First-principles data

- Ru2GaP [P21, monoclinic]: PBEsol bulk modulus 198 GPa
- Hf2ZrS2Se4 [Cm, monoclinic], isolated sheet, number of layers: 2: PBE+D3(BJ) mean distance to the nearest neighbour 2.596 Å, height between the outermost atoms 9.218 Å, mean spacing of the layers 6.003 Å
- (110)-oriented CsCl-type RuTi surface, film thickness 4.4 Å: PBEsol density of states within about 0.2 eV of the Fermi level 0.791 states/eV per atom
- (101)-oriented LaMn2Si2 surface [I4/mmm, tetragonal], film thickness 3.7 Å: PET-OMat-S (machine-learned potential) surface energy 1.7 J/m2
- CoNiTi2O6 [R3]: PW91 (remark: not the ground state) largest spin moment on one atom 2.495 μB
- 3R-WS2, isolated sheet, number of layers: 2: rev-vdW-DF2 (remark: doubtful) ionization potential 5.4 eV [observed: WS2 (R3m): ionisation energy = 5.74 eV (film, 1 layer)]
- baddeleyite-type NbNO [P21/c], (010) surface, 5.0 Å film: PBEsol ionization potential 3.2 eV
- ZrOsP [P31m, trigonal], As at the P position (next to 6 Os and 3 Zr), 1 out of 9: PBEsol substitution energy 1.1 eV
- 4H-CdI2, isolated sheet, number of layers: 3: PBE+D3(BJ) hole mass (harmonic mean over directions) 0.612 m_e
- In2PAs [Pmn21, orthorhombic]: PBEsol bulk modulus 58 GPa
- Sr2Br2ClI [P3m1, trigonal]: PET-OMAD-S (machine-learned potential) highest zone-centre vibration of the computed cell 178.8 cm⁻¹
- (11-20)-oriented BaCa2S3 surface [P-3m1, trigonal], film thickness 4.1 Å: PBEsol ionization potential 4.7 eV
- HfZrO4 [P-4m2], neutral Zr vacancy, 48-atom cell: r²SCAN net spin moment of the cell 4.001 μB, largest spin moment on one atom 0.665 μB
- Sn3CGe2 [P3m1], neutral Ge vacancy (site 2 of 2), 24-atom cell, from the pure elements: rev-vdW-DF2 (remark: doubtful: it includes the strain energy of another functional's geometry) formation energy 0.1 eV
- SnSiGe2 [Cm, monoclinic]: PET-OMAD-S (machine-learned potential) shear modulus (Hill average) 32.91 GPa, Young's modulus (Hill average) 83.58 GPa, energy of mixing from SiGe and SnGe in the P63mc structure 13.77 meV/atom, Poisson's ratio (Hill average) 0.270, Vickers hardness (empirical estimate) 4.969 GPa, longitudinal speed of sound in a polycrystal 4.595 km/s
- AgCdSb [F-43m, cubic], Si at the Sb position, 1 out of 8: PBE (remark: doubtful) substitution energy 1.0 eV
- hcp Au, Pd at a substitutional site, 1 out of 36: MACE-MPA-0 (machine-learned potential) substitution energy -0.3 eV
- (111)-oriented Mn3Ge surface [Pm-3m, cubic], film thickness 8.3 Å: WC density of states within about 0.2 eV of the Fermi level 1.317 states/eV per atom, spin polarisation near the Fermi level 14.03 %, largest spin moment on one atom 2.035 μB
- (010)-oriented CaZrCo4Si4 surface [C2/m, monoclinic], film thickness 7.6 Å: r²SCAN work function 4.3 eV
- Hf4Se7Te [Pm, monoclinic]: SevenNet-0+D3(BJ) (machine-learned potential) formation energy -1.3 eV/atom
- WAlN2 [P3m1, trigonal]: PBEsol lowest optical phonon at the zone centre (negative if imaginary) 171.9 cm⁻¹
- (11-20)-oriented h-MgO surface [P63/mmc, hexagonal], film thickness 5.2 Å: PBE calculated band gap 3.0 eV [observed: bulk MgO (rock-salt, Fm-3m): band gap = 7.8 eV (approximate)]
- (11-20)-oriented Nb4C2PS surface [P-6m2, hexagonal], film thickness 6.6 Å: r²SCAN (remark: doubtful: it includes the strain energy of another functional's geometry) surface energy 2.3 J/m2
- InAlBN3 [Cm, monoclinic], Si at the N position (site 1 of 6), dopant: Si, 16.7%: PBEsol lattice constant a 13.66 Å, lattice constant b 2.849 Å, lattice constant c 8.763 Å, mean distance from the doped site to its 4 nearest neighbours 2.472 Å, change in volume per atom 15.39 %